Calculations on TaSnSe4 in P-3m1 with PBE+D3(BJ) yield a lattice constant a of 3.648 Å, a lattice constant c of 12.15 Å, a density of 7.302 g/cm³, a mean distance to the nearest neighbour of 2.656 Å, a shortest distance from Ta to its first shell of neighbours of 2.632 Å and a longest distance from Ta to its first shell of neighbours of 2.632 Å.

With PBE+D3(BJ), we obtain for In2GaTe2S2 in Pm ([100] axis strained uniaxially by +2%) a lattice constant a of 7.519 Å, a lattice constant b of 4.063 Å, a lattice constant c of 13.09 Å, a density of 5.143 g/cm³, a mean distance to the nearest neighbour of 2.586 Å and a shortest distance from Ga to its first shell of neighbours of 2.271 Å.

With PBE, we obtain for CaCu2O2 in I41/amd ((001) plane strained biaxially by +1%) a lattice constant a of 5.391 Å, a lattice constant c of 9.442 Å, a density of 4.820 g/cm³, a mean distance to the nearest neighbour of 1.938 Å, a shortest distance from Cu to its first shell of neighbours of 1.857 Å and a longest distance from Cu to its first shell of neighbours of 1.857 Å.

Calculations on Sr2B2CrO7 in P-421m with PBE+U yield a lattice constant a of 7.528 Å and a lattice constant c of 5.110 Å.

With PBE+U, we obtain for Cs3FeF6 in Fm-3m a lattice constant a of 9.620 Å.

Calculations on SnGeSi2O8 in Pm ((100) plane strained biaxially by -1.5%) with r2SCAN yield a lattice constant a of 4.423 Å, a lattice constant b of 2.820 Å, a lattice constant c of 8.732 Å, a density of 5.724 g/cm³, a mean distance to the nearest neighbour of 1.824 Å and a shortest distance from Sn to its first shell of neighbours of 1.976 Å.

Calculations on InLiO in P4/mmm (P = 7.5 GPa) with PBEsol yield a lattice constant a of 2.882 Å, a lattice constant c of 4.393 Å, a density of 6.270 g/cm³, a mean distance to the nearest neighbour of 2.091 Å, a shortest distance from In to its first shell of neighbours of 2.196 Å and a longest distance from In to its first shell of neighbours of 2.196 Å.

With PBEsol, we obtain for GeSi5C2 in R3m a lattice constant a of 3.298 Å, a lattice constant c of 36.58 Å, a density of 3.428 g/cm³ and a mean distance to the nearest neighbour of 2.074 Å.

With PBE, we obtain for MnCoB8 in P2/m a lattice constant a of 4.612 Å, a lattice constant b of 2.949 Å, a lattice constant c of 5.318 Å, a density of 4.601 g/cm³, a mean distance to the nearest neighbour of 1.778 Å and a β of the conventional cell of 90.37 °.

Calculations on GaAlN2 in P3m1 (ordering with P3m1 symmetry, 33% of pairs unlike) with PBEsol yield a lattice constant a of 3.147 Å, a lattice constant c of 15.28 Å, a density of 4.743 g/cm³ and a mean distance to the nearest neighbour of 1.910 Å.

Calculations on BiCoO2S in Pmm2 (P = 4.5 GPa) with rev-vdW-DF2 yield a lattice constant a of 3.395 Å, a lattice constant b of 4.196 Å, a lattice constant c of 4.873 Å, a density of 7.940 g/cm³, a mean distance to the nearest neighbour of 2.043 Å and a shortest distance from Bi to its first shell of neighbours of 2.515 Å.

With r2SCAN, we obtain for GaBP2 in P-4m2 a lattice constant a of 3.488 Å, a lattice constant c of 5.144 Å, a density of 3.781 g/cm³ and a mean distance to the nearest neighbour of 2.113 Å.

Calculations on KMnH3 in Pm-3m (spins ferromagnetic) with PBEsol yield a lattice constant a of 3.797 Å, a density of 2.945 g/cm³ and a mean distance to the nearest neighbour of 2.056 Å.

Calculations on SnSiO4 in P21/c ([100] axis strained uniaxially by +2%) with PBEsol yield a lattice constant a of 5.383 Å, a lattice constant b of 4.510 Å, a lattice constant c of 5.312 Å, a density of 5.870 g/cm³, a mean distance to the nearest neighbour of 1.825 Å and a shortest distance from Si to its first shell of neighbours of 1.753 Å.

Calculations on W3MoO12 in Pmm2 ([010] axis strained uniaxially by +0.8%) with PBE yield a lattice constant a of 5.327 Å, a lattice constant b of 10.79 Å, a lattice constant c of 4.010 Å, a density of 6.049 g/cm³, a mean distance to the nearest neighbour of 1.833 Å and a shortest distance from O to its first shell of neighbours of 1.718 Å.

With PBEsol, we obtain for YRh3C in Pm-3m a lattice constant a of 4.122 Å, a density of 9.712 g/cm³ and a mean distance to the nearest neighbour of 2.232 Å. Measurements on it find a = 4.126 Å (powder).

With PBEsol, we obtain for NiPt6Si in P4/mmm a lattice constant a of 3.851 Å, a lattice constant c of 7.635 Å, a density of 18.43 g/cm³ and a mean distance to the nearest neighbour of 2.707 Å.

Calculations on W3ReS4Se4 in P3m1 ((0001) plane strained biaxially by -1%) with r2SCAN+D3(BJ) yield a lattice constant a of 3.202 Å, a lattice constant c of 25.51 Å, a density of 8.662 g/cm³, a mean distance to the nearest neighbour of 2.439 Å, a shortest distance from W to its first shell of neighbours of 2.405 Å and a longest distance from W to its first shell of neighbours of 2.520 Å.

Calculations on Zr2CN in C2/m ((001) plane strained biaxially by +2.4%) with PBE yield a lattice constant a of 11.18 Å, a lattice constant b of 3.372 Å, a lattice constant c of 5.637 Å, a density of 6.620 g/cm³, a mean distance to the nearest neighbour of 2.316 Å and a shortest distance from Zr to its first shell of neighbours of 2.314 Å.

Calculations on HfSn3O8 in Cmmm (P = 4.5 GPa) with r2SCAN yield a lattice constant a of 7.192 Å, a lattice constant b of 10.08 Å, a lattice constant c of 3.530 Å, a density of 8.601 g/cm³, a mean distance to the nearest neighbour of 2.171 Å and a shortest distance from Hf to its first shell of neighbours of 2.167 Å.

With r2SCAN+D3(BJ), we obtain for NbW2MoS8 in P3m1 a lattice constant a of 3.208 Å, a lattice constant c of 24.57 Å, a density of 6.167 g/cm³, a mean distance to the nearest neighbour of 2.419 Å, a shortest distance from W to its first shell of neighbours of 2.413 Å and a longest distance from W to its first shell of neighbours of 2.413 Å.

With PBE, we obtain for YbZnS2 in R-3m (P = 2 GPa) a lattice constant a of 3.800 Å, a lattice constant c of 18.17 Å, a density of 6.635 g/cm³, a mean distance to the nearest neighbour of 2.625 Å, a shortest distance from Zn to its first shell of neighbours of 2.582 Å and a longest distance from Zn to its first shell of neighbours of 2.582 Å.

Calculations on BiSbSeTe2 in R3m ([0001] axis strained uniaxially by -2.4%) with PBE+D3(BJ) yield a lattice constant a of 4.273 Å, a lattice constant c of 28.68 Å, a density of 7.303 g/cm³, a mean distance to the nearest neighbour of 3.017 Å, a shortest distance from Bi to its first shell of neighbours of 3.045 Å and a longest distance from Bi to its first shell of neighbours of 3.059 Å.

With PBEsol, we obtain for Ca2NBr in R-3m ((0001) plane strained biaxially by +0.75%) a lattice constant a of 3.690 Å, a lattice constant c of 20.35 Å, a density of 3.614 g/cm³, a mean distance to the nearest neighbour of 2.598 Å, a shortest distance from Br to its first shell of neighbours of 3.054 Å and a longest distance from Br to its first shell of neighbours of 3.054 Å. Experimentally, unstrained Ca2NBr (R-3m) has a = 3.717, c = 21.558 Å.